First-principles data

compound & space group & case & theory & atomic volume [Å3/atom] & experiment \\
\hline
monoclinic Ca$_5$MnSe$_6$ & C2/m & - & r²SCAN & 25.2 & - \\
orthorhombic TiRhPtCu & Pmmm & at 6 GPa & r2SCAN+D3(BJ)-ATM & 13.4 & - \\
trigonal BaSrS$_2$O$_8$ & P$\bar{3}$m1 & - & SevenNet-0 (machine-learned potential) & 17.5 & - \\
γ-Cu$_3$Sn & Fm$\bar{3}$m & at 12 GPa & AM05 & 12.8 & Cu3Sn (Cmcm) at ambient pressure: volume 14.29 Å³/atom (293 K, diffraction) \\
In3GaAs2Sb2 & Pmm2 & -1.5% biaxial strain in the (001) plane & PET-OMat-S (machine-learned potential) & 31.0 & - \\
cubic ZrOsCoGa & F$\bar{4}$3m & - & SCAN & 14.5 & - \\
tetragonal SmMnGe & P4/nmm & - & PBEsol & 19.2 & - \\
Sb4SeTe5 & Imm2 & at 3 GPa & PET-MAD-S 1.6 (machine-learned potential) & 29.3 & - \\
rhombohedral Ca$_3$TeO$_6$ & R$\bar{3}$ & - & MACE-MPA-0 (machine-learned potential) & 13.7 & - \\
tetragonal MnFe & P4/nmm & - & PBEsol & 10.7 & - \\
CoPtIr2Ge2Si6 & Pm & - & r²SCAN & 15.2 & - \\
monoclinic GaAlBAs$_3$ & Cm & - & HSE06 & 19.4 & - \\
monoclinic AuS & P2$_1$/c & - & PET-OMat-S (machine-learned potential) & 21.5 & - \\
In3BiO7 & Cmcm & - & PBEsol & 12.8 & - \\
orthorhombic SnGe$_3$Si$_6$ & Imm2 & - & MACE-MPA-0 (machine-learned potential) & 22.5 & - \\
rhombohedral ZrGeO$_4$ & R$\bar{3}$m & - & PBEsol & 10.0 & ZrGeO4 (I41/a): volume 10.41 Å³/atom (diffraction) \\